Simulation summary

ZrFe$_{4}$Si$_{2}$ (space group P4$_{2}$/mnm, tetragonal) / rVV10 (remark: doubtful: it includes the strain energy of another functional's geometry) / E$_{form}$ -0.43 eV per atom
(010)-oriented K$_{4}$ThO$_{4}$ surface (space group C2/m, monoclinic), 3.7 Å film / PBEsol / electron affinity (EA) 1.27 eV
WC-type TaN, Mo$_{\mathrm{Ta}}$, 1 in 18 / r²SCAN+SOC (remark: doubtful: it includes the strain energy of another functional's geometry) / ΔE$_{sub}$ 1.70 eV
RbKH$_{2}$I$_{4}$ (space group I422, tetragonal) / r²SCAN-L (remark: doubtful) / hole effective mass (harmonic mean over directions) 0.889 mₑ
(10$\bar{1}$0)-oriented Ca$_{3}$Sn surface (space group P6$_{3}$/m, hexagonal), 12.4 Å film / vdW-DF3-opt1 / density of states N(E) averaged over approximately E$_{F}$ ± 0.2 eV 0.486 states/eV per atom
(11$\bar{2}$0)-oriented SrSbAsO$_{6}$ surface (space group P312, trigonal), 7.7 Å film / HSE06 / electron affinity (EA) 4.12 eV
Y$_{5}$Sn$_{3}$ (space group I4/mcm, tetragonal) / PBEsol / average volume per atom 27.0 A^3/atom; vs observed: Y5Sn3 (P63/mcm): volume = 28.03 Å³/atom (diffraction)
Ca4Sn2N (space group I41/amd) / HSE06 / density of states N(E) averaged over approximately E$_{F}$ ± 0.4 eV 0.398 states/eV per atom
PdNiSn$_{2}$ (space group P4mm, tetragonal) / PBEsol / average volume per atom 17.5 A^3/atom
Cu$_{3}$Ag$_{4}$AuAl (space group Cm, monoclinic) / SG4 / density of states N(E) averaged over approximately E$_{F}$ ± 0.4 eV 0.304 states/eV per atom
CuInTe$_{2}$ (space group R3m, rhombohedral), Cu$_{\mathrm{In}}^{0}$, 28-atom cell / r2SCAN / density of states N(E) averaged over approximately E$_{F}$ ± 0.4 eV 0.264 states/eV per atom
CaCu$_{2}$GaGe (space group Imm2, orthorhombic), Cu$_{\mathrm{Ge}}^{0}$, 25-atom cell / r2SCAN / density of states N(E) averaged over approximately E$_{F}$ ± 0.4 eV 0.393 states/eV per atom
Ba3Si6N2O12 (space group P-3), C substituting for N, 1 in 4 / HSE06 (remark: doubtful: two programs disagree under PBEsol) / ΔE$_{sub}$ 4.13 eV
TaNbCu2Al2 (space group Amm2), V_Cu× defect (site 3 of 3), 36-atom supercell, elemental reference states / MACE-MPA-0 (machine-learned potential) / formation energy E$_{f}$ 1.54 eV
(100)-oriented NbSiC$_{2}$ surface (space group Pmn2$_{1}$, orthorhombic), 6.3 Å film / HSE06 (remark: doubtful: it includes the strain energy of another functional's geometry) / surface energy per unit area 1.94 J/m2
(110)-oriented Ni$_{3}$Ga$_{2}$Al surface (space group P4/mmm, tetragonal), 8.1 Å film / HSE06 / density of states N(E) averaged over approximately E$_{F}$ ± 0.2 eV 0.346 states/eV per atom
TiVC (space group I-4m2), (100) surface, 8.2 Å film / HSE06 (remark: doubtful: it includes the strain energy of another functional's geometry) / surface energy per unit area 2.14 J/m2
(010)-oriented VHf$_{2}$NbC$_{4}$ surface (space group C2/m, monoclinic), 7.9 Å film / GAM / E$_{vac}$ − E$_{F}$ 3.54 eV
(11$\bar{2}$0)-oriented ZrAuGa surface (space group P6$_{3}$mc, hexagonal), 8.7 Å film / PBEsol / density of states N(E) averaged over approximately E$_{F}$ ± 0.2 eV 0.813 states/eV per atom
RbK2Bi (space group Fm-3m, No. 225), neutral Rb vacancy, supercell of 32 atoms / r2SCAN / M$_{tot}$ per cell 0.996 μ_B / maximum local spin moment 0.128 μ_B
(110)-oriented NaAlSe$_{2}$ surface (space group I$\bar{4}$2d, tetragonal), 11.7 Å film / HSE06 / average nearest-neighbor distance ⟨d$_{NN}$⟩ 2.474 Å / distance between the top and bottom atomic planes of the slab 10.34 Å / closest atom–atom distance 2.241 Å
MgCdZr6 (space group Cmmm) / WC (remark: doubtful: it includes the strain energy of another functional's geometry) / E$_{form}$ -0.04 eV per atom
Mg6VZnO8 (space group P4/mmm), neutral O vacancy (next to 5 Mg and 1 Zn), 32-atom cell / r²SCAN+D3(BJ)-ATM / M$_{tot}$ per cell 6 μ_B / maximum local spin moment 2.351 μ_B
Cd3HgAs8 (space group C222) / vdW-DF3-opt2 (remark: doubtful: it includes the strain energy of another functional's geometry) / enthalpy of mixing ΔH$_{mix}$ from the I4122 end members CdAs$_{2}$ and HgAs$_{2}$ 3.697 meV/atom